Formula & Symmetry & Case & Functional & Remark & Result & measured \\
\hline
MnAs & No. 194 & started as wurtzite & MS2 & not the ground state & magnetic moment 1.87 μB/atom & saturation moment per atom = 1.7 μB (hexagonal NiAs-type, single crystal, 0 K, magnetization) \\
YInF$_6$ & No. 123 & +1.5% biaxial strain in the (110) plane, other dimensions held & GGA-PBEsol & doubtful & hole mass (harmonic mean over directions) 3.515 m_e & - \\
CdFeTe2 & P-4m2 & - & MACE-MPA-0 (machine-learned potential) & - & shear modulus (Hill average) 13.79 GPa; Young's modulus (Hill average) 37.23 GPa; highest zone-centre vibration of the computed cell 182.9 cm⁻¹; Poisson's ratio (Hill average) 0.350; longitudinal speed of sound in a polycrystal 3.318 km/s; transverse speed of sound in a polycrystal 1.593 km/s & - \\
Ba2Cd2BiAsF2 & P4mm & +1% biaxial strain in the (001) plane & GGA-PBE & - & volume 26.0 Å³/atom & - \\
Ruddlesden-Popper Sr$_2$TiO$_4$ & - & at 4 GPa & PET-OMat-S (machine-learned potential) & - & elastic constant C44 75.10 GPa; Poisson's ratio (Hill average) 0.261; longitudinal speed of sound in a polycrystal 7.109 km/s; transverse speed of sound in a polycrystal 4.043 km/s; elastic Debye temperature 561.4 K & - \\
GeSiS2Se2 & C2 & C2 order with 67% unlike pairs & PBE+D3 & - & calculated band gap 1.77 eV & - \\
wurtzite AgI & - & - & GGA-PBE & - & volume 37.7 Å³/atom & volume = 34.03 Å³/atom (diffraction) \\
Hf3VCN3 & Amm2 & +1.5% shear strain between [010] and [001] & LDA & - & calculated band gap 0.00 eV & - \\
Sr$_2$AlNbO$_6$ & No. 123 & +1.6% biaxial strain in the (001) plane & optB88-vdW & - & energy relative to the unstrained cell 6.863 meV/atom; mean in-plane stress, positive in tension 5.596 GPa & - \\
TiMoRuCo & Pmmm & - & GGA-PBEsol & - & density 9.356 g/cm³; mean distance to the nearest neighbour 2.625 Å; lattice constant a 3.459 Å; lattice constant b 3.948 Å; lattice constant c 3.948 Å; mean distance from the Ti site to its 12 nearest neighbours 2.680 Å & - \\
ordered GaP$_{0.8}$Sb$_{0.2}$ & No. 44 & - & GGA-PBE & - & volume 22.5 Å³/atom & - \\
ordered MgS$_{0.75}$Te$_{0.25}$ & No. 6 & +0.75% uniaxial strain along [010] & RPBE & - & calculated band gap 2.31 eV & - \\